cotunnite-type barium fluoride by r2SCAN -> optical permittivity ε_opt 2.46, ionic contribution to the dielectric constant 8.19, refr. index 1.57, optical anisotropy Δn 0.004, reflectance in the transparent region below the gap 0.049, electronic contribution to the polarizability 4.18 Å³ per formula unit [experimental value: refractive index = 1.518 (PbCl2 type, at 589 nm); BaF2 (Fm-3m): electronic permittivity = 2.12 (295 K, infrared reflectivity)]
platinum pyrophosphate (P-1) by r2SCAN -> optical permittivity ε_opt 3.82, ionic contribution to the dielectric constant 2.41, refr. index 1.95, optical anisotropy Δn 0.210, reflectance in the transparent region below the gap 0.104, electronic contribution to the polarizability 14.3 Å³ per formula unit
Sr3Al2O6 (I4/mmm) by HSE06 -> optical permittivity ε_opt 3.29, refr. index 1.81, optical anisotropy Δn 0.009, reflectance in the transparent region below the gap 0.084, electronic contribution to the polarizability 14.7 Å³ per formula unit [experimental value: Sr3Al2O6 (Pa-3): refractive index = 1.728 (powder, at 589 nm, grain immersion)]
GaSiTe (R-3m) by r²SCAN and r²SCAN+rVV10 -> optical permittivity ε_opt 9.37, ionic contribution to the dielectric constant 1.31, refr. index 3.06, optical anisotropy Δn 0.379, reflectance in the transparent region below the gap 0.257, electronic contribution to the polarizability 14.0 Å³ per formula unit
silver sulfide (Cmcm) by r2SCAN -> optical permittivity ε_opt 8.25, ionic contribution to the dielectric constant 3.80, refr. index 2.87, optical anisotropy Δn 0.294, reflectance in the transparent region below the gap 0.234, electronic contribution to the polarizability 10.3 Å³ per formula unit [experimental value: Ag2S (P21/c): refractive index = 3.55 (at 589 nm)]
PtGeS4 (C2/m) by r²SCAN and r²SCAN+rVV10 -> optical permittivity ε_opt 9.49, ionic contribution to the dielectric constant 4.17, refr. index 3.08, optical anisotropy Δn 0.826, reflectance in the transparent region below the gap 0.260, electronic contribution to the polarizability 20.7 Å³ per formula unit
orthorhombic scandium molybdate by r2SCAN -> optical permittivity ε_opt 3.18, ionic contribution to the dielectric constant 5.68, refr. index 1.78, optical anisotropy Δn 0.031, reflectance in the transparent region below the gap 0.079, electronic contribution to the polarizability 31.0 Å³ per formula unit
silver aluminum selenide (P4_2/m) by HSE06 -> optical permittivity ε_opt 4.53, refr. index 2.13, optical anisotropy Δn 0.159, reflectance in the transparent region below the gap 0.130, electronic contribution to the polarizability 14.6 Å³ per formula unit [experimental value: AgAlSe2 (chalcopyrite, I-42d): refractive index = 2.47]
rhombohedral boron carbide by HSE06 -> optical permittivity ε_opt 7.24, refr. index 2.69, optical anisotropy Δn 0.256, reflectance in the transparent region below the gap 0.210, electronic contribution to the polarizability 5.94 Å³ per formula unit [experimental value: refractive index = 3.231 (trigonal, at 589 nm)]
delafossite LuAgO2 by r2SCAN -> optical permittivity ε_opt 4.84, ionic contribution to the dielectric constant 5.48, refr. index 2.20, optical anisotropy Δn 0.063, reflectance in the transparent region below the gap 0.141, electronic contribution to the polarizability 8.36 Å³ per formula unit
CrV2MoO6 (R3) by HSE06 -> optical permittivity ε_opt 6.43, refr. index 2.54, optical anisotropy Δn 0.169, reflectance in the transparent region below the gap 0.189, electronic contribution to the polarizability 16.1 Å³ per formula unit
CaTaNbO6 (P-31c) by r2SCAN (remark: has imaginary modes) -> optical permittivity ε_opt 4.17, refr. index 2.04, optical anisotropy Δn 0.377, reflectance in the transparent region below the gap 0.117, electronic contribution to the polarizability 14.7 Å³ per formula unit, highest infrared-active longitudinal optical mode frequency 737 cm-1
M'-lutetium tantalate by r2SCAN -> optical permittivity ε_opt 4.40, ionic contribution to the dielectric constant 13.7, refr. index 2.10, optical anisotropy Δn 0.082, reflectance in the transparent region below the gap 0.126, electronic contribution to the polarizability 9.06 Å³ per formula unit [experimental value: electronic permittivity = 4.18 (M'-type fergusonite, P2/a, ceramic, 300 K, infrared reflectivity fit)]
Mg3Fe4V6O24 (P-1) by HSE06 -> optical permittivity ε_opt 4.16, refr. index 2.04, optical anisotropy Δn 0.075, reflectance in the transparent region below the gap 0.117, electronic contribution to the polarizability 56.5 Å³ per formula unit
BaSrAg2Se2F2 (P4mm) by HSE06 -> optical permittivity ε_opt 4.92, refr. index 2.22, optical anisotropy Δn 0.255, reflectance in the transparent region below the gap 0.143, electronic contribution to the polarizability 23.1 Å³ per formula unit
SrBiO3 (P2_1/c) by HSE06 -> optical permittivity ε_opt 6.08, refr. index 2.47, optical anisotropy Δn 0.064, reflectance in the transparent region below the gap 0.179, electronic contribution to the polarizability 11.6 Å³ per formula unit
YZnInTe3 (Pnma) by r²SCAN and r²SCAN+rVV10 -> optical permittivity ε_opt 10.2, ionic contribution to the dielectric constant 17.7, refr. index 3.19, optical anisotropy Δn 0.121, reflectance in the transparent region below the gap 0.274, electronic contribution to the polarizability 33.3 Å³ per formula unit
Cu2MoO4 (Fddd) by HSE06 -> optical permittivity ε_opt 4.55, refr. index 2.13, optical anisotropy Δn 0.021, reflectance in the transparent region below the gap 0.131, electronic contribution to the polarizability 13.3 Å³ per formula unit
CrSiF6 (P-1) by HSE06 -> optical permittivity ε_opt 2.06, refr. index 1.43, optical anisotropy Δn 0.017, reflectance in the transparent region below the gap 0.032, electronic contribution to the polarizability 5.84 Å³ per formula unit
Cs2V5O13 (I4mm) by r²SCAN+U and HSE06 -> optical permittivity ε_opt 3.28, ionic contribution to the dielectric constant 3.18, refr. index 1.81, optical anisotropy Δn 0.145, reflectance in the transparent region below the gap 0.083, electronic contribution to the polarizability 36.9 Å³ per formula unit
Al2SiTe (I-42d) by HSE06 -> optical permittivity ε_opt 9.42, refr. index 3.07, optical anisotropy Δn 0.023, reflectance in the transparent region below the gap 0.258, electronic contribution to the polarizability 18.5 Å³ per formula unit
CsKNi(CN)4 (C2/c) by r2SCAN -> optical permittivity ε_opt 2.58, ionic contribution to the dielectric constant 3.00, refr. index 1.61, optical anisotropy Δn 0.198, reflectance in the transparent region below the gap 0.054, electronic contribution to the polarizability 17.6 Å³ per formula unit
ZnCN2 (I-42d) by r2SCAN -> optical permittivity ε_opt 3.47, ionic contribution to the dielectric constant 3.23, refr. index 1.86, optical anisotropy Δn 0.446, reflectance in the transparent region below the gap 0.091, electronic contribution to the polarizability 5.63 Å³ per formula unit
Li3Zn2SbO6 (C2/m) by r2SCAN -> optical permittivity ε_opt 3.57, ionic contribution to the dielectric constant 15.4, refr. index 1.89, optical anisotropy Δn 0.151, reflectance in the transparent region below the gap 0.095, electronic contribution to the polarizability 12.7 Å³ per formula unit
YVF6 (Fm-3m) by HSE06 -> optical permittivity ε_opt 2.02, refr. index 1.42, optical anisotropy Δn 0.000, reflectance in the transparent region below the gap 0.030, electronic contribution to the polarizability 8.39 Å³ per formula unit
CaNi2(AsO4)2 (R-3) by r²SCAN+U and HSE06 (remark: has imaginary modes) -> optical permittivity ε_opt 3.48, refr. index 1.87, optical anisotropy Δn 0.044, reflectance in the transparent region below the gap 0.091, electronic contribution to the polarizability 16.2 Å³ per formula unit, highest infrared-active longitudinal optical mode frequency 940 cm-1
gamma-calcium metaphosphate (Cc) by HSE06 -> optical permittivity ε_opt 2.44, refr. index 1.56, optical anisotropy Δn 0.011, reflectance in the transparent region below the gap 0.048, electronic contribution to the polarizability 9.15 Å³ per formula unit [experimental value: CaP2O6 (amorphous): refractive index = 1.551 (at 589.3 nm, melt-quenched glass, nominal batch composition)]
spinel hafnium(IV) nitride by HSE06 -> optical permittivity ε_opt 7.23, refr. index 2.69, optical anisotropy Δn 0.000, reflectance in the transparent region below the gap 0.210, electronic contribution to the polarizability 14.9 Å³ per formula unit
LiIn(CN2)2 (Pbcn) by r2SCAN -> optical permittivity ε_opt 3.71, ionic contribution to the dielectric constant 9.49, refr. index 1.93, optical anisotropy Δn 0.565, reflectance in the transparent region below the gap 0.100, electronic contribution to the polarizability 10.7 Å³ per formula unit
Ba3La4O9 (R3) by r2SCAN -> optical permittivity ε_opt 3.96, ionic contribution to the dielectric constant 25.2, refr. index 1.99, optical anisotropy Δn 0.013, reflectance in the transparent region below the gap 0.110, electronic contribution to the polarizability 37.6 Å³ per formula unit
BaSr2Cr2O8 (C2) by HSE06 -> optical permittivity ε_opt 3.72, refr. index 1.93, optical anisotropy Δn 0.014, reflectance in the transparent region below the gap 0.101, electronic contribution to the polarizability 21.1 Å³ per formula unit
zinc tetraphosphide (P4_12_12) by HSE06 -> optical permittivity ε_opt 11.6, refr. index 3.40, optical anisotropy Δn 0.039, reflectance in the transparent region below the gap 0.298, electronic contribution to the polarizability 17.0 Å³ per formula unit